GeIBr₂ (C2/m, no. 12); HSE06+D3; shortest distance from Ge to its first shell of neighbours 2.295 Å; longest distance from Ge to its first shell of neighbours 2.493 Å
C₁₂H₁₂I₄CuN₂ (P1̄, no. 2); optB88-vdW (remark: doubtful: a missing or small moment may come from starting with too little spin, or none); calculated band gap 0.00 eV
calcium tantalum oxide (CaTa₇O₉) (P4/mmm, no. 123); MACE-MPA-0 (machine-learned potential); volume 12.9 Å³/atom
Zr₂HfS₂Se₄ (P3m1, no. 156), under biaxial strain of -0.75% in the (0001) plane; PBEsol0; calculated smallest direct gap 2.318 eV; median energy of the optical transitions 5.396 eV
V-Ta compound VTa₈ (I4/mmm, no. 139), at the lattice parameters of VMo₈; mBEEF; density of states within about 0.2 eV of the Fermi level 1.190 states/eV per atom
Fe-Co-Pt-Ni compound Fe₃CoPtNi₇ (Pmmm, no. 47), under biaxial strain of -0.5% in the (001) plane; hybrid DFT (HSE06); net magnetic moment 1.50 μB/atom
Ni-Cu compound NiCu (Pm3̄m, no. 221); rSCAN; volume 11.0 Å³/atom
MgHg2ZnSe4 (Aem2); N12; mean electron effective mass 0.06 m_e
Ru-Rh-Co compound Ru₃Rh₂Co₇ (P3m1, no. 156); DFT (PBEsol) (remark: doubtful: two programs disagree under PBEsol); net magnetic moment 0.95 μB/atom
lead chromium rhenium oxide (Pb₂CrReO₆) (Fm3̄m, no. 225); DFT (PBEsol) (remark: doubtful); net magnetic moment 0.10 μB/atom
Ta-V-Co compound TaVCo₂ (P2₁/m, no. 11), at 12 gigapascals; DFT (PBEsol); density of states within about 0.2 eV of the Fermi level 0.851 states/eV per atom
scandium tantalum niobium oxide (Sc₂TaNbO₈) (Pnc2, no. 30), under biaxial strain of -1.2% in the (001) plane; hybrid DFT (HSE06); calculated band gap 4.55 eV
SrPbSSe (R3m, no. 160); DFT (r2SCAN); lowest optical phonon at the zone centre (negative if imaginary) 50.90 cm⁻¹
Cu₂SO₃ (P2₁/c, no. 14); hybrid DFT (HSE06); calculated smallest direct gap 3.416 eV
beta-MoGe₂, under biaxial strain of -1.2% in the (100) plane; SG4; volume 14.6 Å³/atom; vs measured: unstrained MoGe2 (Pnma): volume = 15.65 Å³/atom (diffraction)
Fe-Co-Pt-Ni compound FeCoPtNi (P2/m, no. 10), +2% biaxial strain parallel to (100), zero out-of-plane strain; EAM (force field); energy relative to the unstrained cell 11.88 meV/atom; mean in-plane stress, positive in tension 7.773 GPa
Sc3Pt2Ga (Immm), +0.5% biaxial strain in the (010) plane; DFT (PBEsol); calculated band gap 0.00 eV
Ti8Ir (I4/mmm); DFT (PBEsol); volume 15.9 Å³/atom
silver silicide (Ag₂Si₃) (P3̄m1, no. 164); AM05; density of states within about 0.2 eV of the Fermi level 0.301 states/eV per atom
Pt-Zn compound Pt₅Zn₃ (Pbam, no. 55); DFT (r2SCAN); volume 14.5 Å³/atom
FeSiAl (I4mm); PET-OMat-S (machine-learned potential); elastic constant C44 135.5 GPa; Poisson's ratio (Hill average) 0.234
V-Ag compound VAg (P2₁/m, no. 11); MACE-MPA-0 (machine-learned potential) (remark: doubtful; without LO-TO splitting); highest zone-center phonon frequency 157 cm-1
NaNbS2 (P-6m2), -2% biaxial strain in the (0001) plane; DFT (r2SCAN); volume 17.4 Å³/atom; vs measured: unstrained NaNbS2 (P63/mmc): volume = 17.81 Å³/atom (diffraction)
antifluorite Mg₂Ge (Fm3̄m, no. 225); DFT (r2SCAN); lattice constant a 6.354 Å; density 3.139 g/cm³; mean distance to the nearest neighbour 2.752 Å; shortest distance from Mg to another atom 2.752 Å; vs measured: a = 6.364 Å (CaF2 type, powder X-ray diffraction), density = 3.08 g/cm³ (antifluorite)
CH₆BF₄N₃ (R3m, no. 160), at 1 gigapascals; HSE06+D3; lowest optical phonon at the zone centre (negative if imaginary) 65.88 cm⁻¹
spinel CoFe2O4 (Fd-3m); DFT (PBEsol) (remark: doubtful: two programs disagree under PBEsol); net magnetic moment 0.71 μB/atom; vs measured: saturation moment per atom = 0.529 μB (spinel)
manganese silicide (MnSi) (Pm3̄m, no. 221); optB88-vdW; volume 11.2 Å³/atom; vs measured: MnSi (P213): volume = 11.82 Å³/atom (diffraction)
Lu-Fe-Mg compound Lu₄FeMg₃ (P4/mmm, no. 123), at the lattice parameters of Lu₄FeZn₃; PET-OMat-S (machine-learned potential); elastic constant C44 41.80 GPa; Poisson's ratio (Hill average) 0.335; longitudinal speed of sound in a polycrystal 3.895 km/s; transverse speed of sound in a polycrystal 1.940 km/s; elastic Debye temperature 237.6 K
AgTeS₂ (Pmn2₁, no. 31), at 3 gigapascals; hybrid DFT (HSE06); calculated band gap 0.00 eV
SrPb4Te2Se3 (Cm); hybrid DFT (HSE06); formation energy -0.84 eV/atom
Sc-Pd-Pt-Ga compound Sc₄PdPt₂Ga (R3̄m, no. 166); DFT (PBEsol); volume 17.6 Å³/atom
TlSnSbBr₆ (P312, no. 149), -3.6% biaxial strain parallel to (0001), zero out-of-plane strain; PET-OMAD-S (machine-learned potential); energy relative to the unstrained cell 13.33 meV/atom; mean in-plane stress, positive in tension -1.765 GPa